First-principles data

In the lab, unstrained AlN (wurtzite, P63mc) shows a band gap of 6.2 eV (300 K, direct). HSE06@PBE gives AlN in Fm-3m (-1% biaxial strain in the (001) plane) a calculated band gap of 5.78 eV. Measurements on GaPO4 (P3121) at ambient pressure find a band gap of 7.1 eV. HSEsol predicts that quartz-type GaPO4 (at p = 8 GPa) has a calculated band gap of 7.00 eV. As measured, unstrained BN (phase not stated) has a band gap of 6.4 eV (300 K, indirect). GW (G0W0 from PBE) predicts that wurtzite BN (uniaxial ε_[11-20] = -2.4%, ε⊥ = 0) has a calculated band gap of 6.54 eV. PBEsol gives tetragonal TaIrAl2 in I-4m2 (uniaxial ε_[110] = +2.4%, ε⊥ = 0) a calculated band gap of 0.00 eV. PBEsol predicts that monoclinic TaVO5 in Cm (+1.5% uniaxial strain parallel to [100]) has a calculated band gap of 1.59 eV. LDA gives orthorhombic Mo2PtNi in Pmmm (constrained to the Fe2PtNi lattice) a calculated band gap of 0.00 eV. As measured, TiAl3 (phase not stated) has a band gap of 0 eV (metallic, no gap). WC predicts that cubic TiAl3 has a calculated band gap of 0.00 eV. Measurements on Ga2AlN3 (alloy, P63mc) find a band gap of 4.09 eV (film, photoluminescence peak). HSE06@PBE gives rhombohedral Ga2AlN3 in R3 (under biaxial strain of -1.2% in the (0001) plane) a calculated band gap of 3.77 eV. HSEsol predicts that Cu2InAlO4 in P-3m1 has a calculated band gap of 2.03 eV. r2SCAN predicts that rhombohedral CoNi3Si4 in R3 (under biaxial strain of -2% in the (0001) plane) has a calculated band gap of 0.00 eV. PBE+D3(BJ) gives monoclinic Hf2ZrSe4Te2 in C2/m (+3.6% biaxial strain in (100), no Poisson relaxation) (remark: doubtful: the gap is so narrow that the bands may be crossed or inverted) a calculated band gap of 0.04 eV. HSE06 predicts that tetragonal La2O2Te in I4/mmm (constrained to the Gd2O2Te lattice) has a calculated band gap of 2.84 eV.